Computed values

Calculations on Pb2O3 (P2_1/c, monoclinic) with r2SCAN meta-GGA yield a volume of 15.6 Å³/atom. Experiment gives Pb2O3 (P21/c) a volume of 15.28 Å³/atom (diffraction).
Calculations on Mg2Zn2CdS5 (Cm, monoclinic) with GGA-PBEsol yield a mean electronic relative permittivity of 5.260 and a long-wavelength refractive index (mean over directions) of 2.293.
Calculations on Cs2RbNbSe3Te (Cm, monoclinic) with GGA-PBEsol yield a volume of 38.9 Å³/atom.
Calculations on Ni2AuCu (P4/mmm, tetragonal) with PET-OMat-S (machine-learned potential) yield a volume of 12.8 Å³/atom.
Calculations on CdIr2Sn2 (P-3m1, trigonal) with MACE-MPA-0 (machine-learned potential) yield a bulk modulus of 114 GPa.
Calculations on Sn3Si2Ge (Imm2, orthorhombic) (-1.5% biaxial strain in the (001) plane) with PBE0-1/3 yield a lowest optical phonon at the zone centre (negative if imaginary) of 68.32 cm⁻¹.
With r2SCAN meta-GGA, we obtain for BaSr2Cd2O5 (C2/m) (remark: doubtful) a hole mass (harmonic mean over directions) of 1.574 m_e.
With BEEF-vdW, we obtain for AuAg (R-3m, rhombohedral) a density of states within about 0.2 eV of the Fermi level of 0.282 states/eV per atom and a mean Fermi velocity of 13.52 10⁵ m/s.
Calculations on V4GaGe (P4/mmm, tetragonal) (+1% biaxial strain in the (001) plane) with mBEEF yield a density of states within about 0.2 eV of the Fermi level of 0.792 states/eV per atom, an energy relative to the unstrained cell of 2.825 meV/atom and a mean in-plane stress, positive in tension of 2.849 GPa.
With GGA-PBEsol, we obtain for TaPt (P4/mmm, tetragonal) a density of states within about 0.2 eV of the Fermi level of 0.554 states/eV per atom and a mean Fermi velocity of 6.312 10⁵ m/s.
With r²SCAN+rVV10, we obtain for Pt3Se4Te2 (C2/m) (remark: doubtful: it includes the strain energy of another functional's geometry) a formation energy of -0.42 eV/atom.
With HSE06 hybrid DFT, we obtain for Lu2Pd2Si (Immm, orthorhombic) (remark: doubtful: it includes the strain energy of another functional's geometry) a formation energy of -1.00 eV/atom.
Calculations on NbIn3 (I4/mmm, tetragonal) with r2SCAN meta-GGA yield a formation energy of -0.03 eV/atom.
With PET-OMAD-S (machine-learned potential), we obtain for Al3PSb2 (I-4m2) (-3% biaxial strain in the (001) plane) a volume of 25.1 Å³/atom.
Calculations on In2SnBi2 (C2/m, monoclinic) with r2SCAN meta-GGA yield a lattice constant a of 9.137 Å, a lattice constant b of 5.936 Å, a lattice constant c of 11.55 Å, a density of 8.572 g/cm³, a mean distance to the nearest neighbour of 3.175 Å and a β of the conventional cell of 108.6 °.
With r²SCAN+rVV10, we obtain for CdHg2MnS4 (Cm, monoclinic) (remark: not the ground state) a net magnetic moment of 0.62 μB/atom.
Calculations on Cu2CaGeTe4 (I-42m, tetragonal) (-2.4% biaxial strain in the (100) plane) with HSE03 yield a volume of 30.2 Å³/atom.
With GGA-PBEsol, we obtain for La2FeAlO6 (I4/m, tetragonal) (remark: not the ground state) a formation energy of -2.89 eV/atom.
Calculations on YRuZn (P-6m2, hexagonal) with r2SCAN meta-GGA yield a density of 7.391 g/cm³, a mean distance to the nearest neighbour of 2.681 Å, a lattice constant a of 4.315 Å, a lattice constant c of 3.557 Å and a mean distance from the Zn site to its 3 nearest neighbours of 2.491 Å.
Calculations on Li2In2Se3Te (C2, monoclinic) with PET-MAD-S 1.6 (machine-learned potential) (remark: without LO-TO splitting) yield a highest zone-center phonon frequency of 339 cm-1.
Calculations on Ag2Si (P4/nmm, tetragonal) with vdW-DF3-opt1 (remark: without LO-TO splitting) yield a highest zone-center phonon frequency of 292 cm-1.
Calculations on Li3Ga (Fm-3m, cubic) (-1.2% biaxial strain in the (110) plane) with HSE06 hybrid DFT yield a volume of 15.7 Å³/atom.
Calculations on MgGa3 (P4/mmm, tetragonal) with PET-OMAD-S (machine-learned potential) yield a volume of 17.7 Å³/atom.
With r²SCAN+rVV10, we obtain for Fe3Co4Ge (P4/mmm, tetragonal) (at 8 GPa) a net magnetic moment of 1.95 μB/atom.
Calculations on Ta2Co (I4/mcm) (+1% biaxial strain in the (110) plane) with r2SCAN meta-GGA (remark: doubtful: the average over energy may be far from the value at the Fermi level itself, and can even change the other way) yield a density of states within about 0.2 eV of the Fermi level of 0.858 states/eV per atom.
With PBEsol+DMFT, we obtain for MnAl2Te4 (I-42m, tetragonal) (+2.25% shear strain between [001] and [110]) a largest lasting moment of a d shell in the paramagnet of 4.812 μB and a largest instantaneous moment of a d shell of 4.833 μB.
With GGA-PBEsol, we obtain for V2TiWS8 (Pmm2, orthorhombic) (remark: doubtful: it includes the strain energy of another functional's geometry) a formation energy of -1.04 eV/atom.
Calculations on ZnS (P3m1, trigonal) (+1% biaxial strain in the (10-10) plane) with HSE06 hybrid DFT yield a lattice constant c of 31.65 Å, a density of 4.004 g/cm³, a mean distance to the nearest neighbour of 2.353 Å, a shortest distance from Zn to its first shell of neighbours of 2.352 Å, a longest distance from Zn to its first shell of neighbours of 2.367 Å and a strain normal to the (10-10) plane of -0.785 %. In the lab, unstrained ZnS (phase not stated) shows a density of 4.1 g/cm³ (Ag-activated, small amount).
With DFT-LDA, we obtain for LaNi2Ga2 (I4/mmm, tetragonal) a volume of 16.7 Å³/atom.
Calculations on CsCdSb (P6_3/mmc, hexagonal) with MACE-MPA-0+D3(BJ) (machine-learned potential) yield a volume of 39.7 Å³/atom.
Calculations on SnHgS2 (C2) with optB88-vdW yield a volume of 25.9 Å³/atom.
Calculations on Ag5Cu3 (P4/mmm, tetragonal) (-1.5% uniaxial strain along [110]) with r2SCAN meta-GGA yield a lattice constant a of 2.847 Å, a lattice constant c of 14.88 Å, a density of 10.06 g/cm³, a mean distance to the nearest neighbour of 2.658 Å, a shortest distance from Ag to its first shell of neighbours of 2.687 Å and a longest distance from Ag to its first shell of neighbours of 3.210 Å.